{"compound": "Al2AuCuS4", "space_group": "#82", "system": "external pressure of 2 GPa", "method": "DFT-HSE06", "conduction-band effective mass [m0]": 0.23}
{"compound": "anhydrous lithium hydroxide", "space_group": "#160", "measured": "LiOH (P4/nmm): bulk modulus = 11.4 GPa (neutron powder diffraction)", "method": "DFT-PBEsol", "bulk modulus B [GPa]": 51}
{"compound": "InTiF6", "space_group": "#166", "method": "DFT-HSE06", "magnetization M [μB per atom]": 0.12}
{"compound": "Nb3S4Se2", "space_group": "#156", "system": "lattice parameters set to Re3S4Se2 values", "method": "rev-vdW-DF2", "electronic density of states near the Fermi level (within about 0.2 eV) [states/eV per atom]": 0.949}
{"compound": "Pt2PbSn", "space_group": "Fdd2", "method": "optB88-vdW", "remark": "doubtful: it includes the strain energy of another functional's geometry", "formation enthalpy [eV/atom]": -0.40}
{"compound": "In3MgFe", "space_group": "#221", "method": "PET-OMat-S (machine-learned potential)", "remark": "not the ground state", "atomic volume [Å³ per atom]": 25.1}
{"compound": "BiSnS", "space_group": "#12", "system": "external pressure of 1.5 GPa", "method": "vdW-DF-cx", "electronic density of states near the Fermi level (within about 0.2 eV) [states/eV per atom]": 0.239}
{"compound": "Sn3GeSi8", "space_group": "#8", "system": "-2.25% strain applied along the [001] axis", "method": "DFT-PBEsol", "atomic volume [Å³ per atom]": 24.8}
{"compound": "Cd3Al2Se6", "space_group": "R3", "system": "on the lattice of Zn3Al2Se6", "method": "DFT-HSE06", "computed bandgap [eV]": 2.54}
{"compound": "Ga2Al4AsBi5", "space_group": "P3m1", "method": "DFT-r2SCAN", "atomic volume [Å³ per atom]": 30.5}
{"compound": "ZnS", "space_group": "P63mc", "system": "-1.2% uniaxial strain along [11-20]", "method": "DFT-r2SCAN", "mean ε_trans [%]": 0.327}
{"compound": "W3CrC2N2", "space_group": "#156", "method": "OFR2", "remark": "doubtful: it includes the strain energy of another functional's geometry", "formation enthalpy [eV/atom]": -0.29}
{"compound": "1T-NbS2", "space_group": "P-3m1", "method": "GFN1-xTB (tight binding)", "electronic density of states near the Fermi level (within about 0.2 eV) [states/eV per atom]": 1.107, "avg. Fermi velocity v_F [10⁵ m/s]": 2.080}
{"compound": "D1a Ni4Mo", "system": "-1.5% strain applied along the [110] axis", "method": "DFT-PBEsol", "electronic density of states near the Fermi level (within about 0.2 eV) [states/eV per atom]": 1.033, "E_strain [meV/atom]": 1.987, "uniaxial tensile stress (negative in compression) [GPa]": -3.505}
{"compound": "Fe2NiSe4", "space_group": "#12", "system": "under biaxial strain of -0.75% in the (001) plane", "method": "PET-OMat-S (machine-learned potential)", "atomic volume [Å³ per atom]": 16.4}
{"compound": "In4C3", "space_group": "#166", "system": "+3% strain applied along the [11-20] axis", "method": "DFT-PBEsol", "electronic density of states near the Fermi level (within about 0.2 eV) [states/eV per atom]": 0.056, "E_strain [meV/atom]": 6.602, "uniaxial tensile stress (negative in compression) [GPa]": 4.149}
{"compound": "C6H6In2F2O4", "space_group": "#2", "system": "external pressure of 2 GPa", "method": "HSE06+D3", "conduction-band effective mass [m0]": 0.87}
{"compound": "PtRh2In6", "space_group": "#164", "method": "DFT-r2SCAN", "mass density [g/cm^3]": 9.428, "average nearest-neighbor distance [Å]": 2.727, "a-axis lattice constant [Å]": 4.483, "cell parameter along the c axis [Å]": 11.03, "mean first-shell distance ⟨R⟩ for the In site [Å]": 3.263}
{"compound": "BiTi2Sb3", "space_group": "#42", "method": "DFT-PBEsol", "atomic volume [Å³ per atom]": 21.6}
{"compound": "HfCrF6", "space_group": "#139", "system": "spins antiparallel between neighbouring (001) planes", "method": "DFT-HSE06", "magnetization M [μB per atom]": 0.00}
{"compound": "Sn3GePb10", "space_group": "#160", "method": "DFT (LDA)", "atomic volume [Å³ per atom]": 37.8}
{"compound": "ZrHfS3", "space_group": "#12", "method": "PET-MAD-S 1.6 (machine-learned potential)", "atomic volume [Å³ per atom]": 20.1}
{"compound": "RuLaBa2O6", "space_group": "#148", "system": "+1% strain applied along the [0001] axis", "method": "PBEsol+DMFT", "maximum dynamically screened moment of a d shell in the paramagnetic state [Bohr magnetons]": 2.396, "maximum equal-time d-shell moment [Bohr magnetons]": 2.707}
{"compound": "Zr2SnTiTe8", "space_group": "C2/m", "system": "-1.5% biaxial strain in the (001) plane", "method": "rev-vdW-DF2", "atomic volume [Å³ per atom]": 30.7}